Pd₁₀ZnIn (#12) was studied in MACE-MPA-0 (machine-learned potential), where its volume equals 16 Å^3/atom.

ordered Hf₀.₅Zr₀.₂₅Ti₀.₂₅O₂ (#65) was studied in r2SCAN meta-GGA, where its volume equals 12 Å^3/atom.

Within r2SCAN meta-GGA, K₃H₂F (#164) is found to have a volume of 21 Å^3/atom.

Nb₃Mo₃Ge₂Si (#189) was studied in DFT (PBEsol), where its volume equals 15 Å^3/atom.

Within DFT-LDA, ordered Zn₀.₄Cd₀.₆S₀.₄Te₀.₆ (#44) is found to have a volume of 27 Å^3/atom.

Within HSE06 hybrid DFT, LaGe₅ (#71) is found to have a volume of 21 Å^3/atom.

Nb₆C₂O₃N (#8) was studied in MACE-MPA-0 (machine-learned potential) (remark: doubtful: it relaxed to a cell whose proportions differ from the given one's by over 8%), where its volume equals 12 Å^3/atom.

Within HSE06+D3, Li₂TeIBr₅ (#8) (+2% uniaxial strain along [100]) is found to have a volume of 30 Å^3/atom.

Within PET-OMat-S (machine-learned potential), Cd₆ZnTe₇ (#160) is found to have a volume of 35 Å^3/atom.

ordered Ba₀.₅Ca₀.₅S (#166) was studied in N12-SX, where its volume equals 28 Å^3/atom.

barium titanate (BaTiO₃) (#148) was studied in DFT (PBEsol), where its volume equals 14 Å^3/atom. In the lab, BaTiO3 (R3m) shows a volume of 12.84 Å³/atom (diffraction).

AgGaSe₂O₈ (#12) (-3% biaxial strain in the (001) plane) was studied in r2SCAN meta-GGA, where its volume equals 13 Å^3/atom.

Within r2SCAN+rVV10, Ti₄CuAgAl₆ (#12) is found to have a volume of 15 Å^3/atom.

Within r2SCAN meta-GGA, indium bismuthide (InBi) (#129) is found to have a volume of 32 Å^3/atom. Measurements on InBi (P4/nmm) find a volume of 29.88 Å³/atom (diffraction).

Within r2SCAN meta-GGA, magnesium sulfate (MgSO₄) (#31) is found to have a volume of 11 Å^3/atom. As measured, MgSO4 (Pnma) has a volume of 11.39 Å³/atom (300 K, diffraction).

Within rev-vdW-DF2, ordered Mg₀.₅Cd₀.₂₅Zn₀.₂₅O (#121) (+2.4% biaxial strain in the (001) plane) is found to have a volume of 13 Å^3/atom.